Ba3Tm2O5Cl2 (I4/mmm): theory against experiment

### Lattice constant c
| source | value | notes |
|---|---|---|
| PBEsol | 24.62 Å | calculated |
| measured | 24.567 Å | single crystal, 200 K, single-crystal X-ray diffraction |

### Lattice constant a
| source | value | notes |
|---|---|---|
| PBEsol | 4.335 Å | calculated |
| measured | 4.36 Å | single crystal, 200 K, single-crystal X-ray diffraction |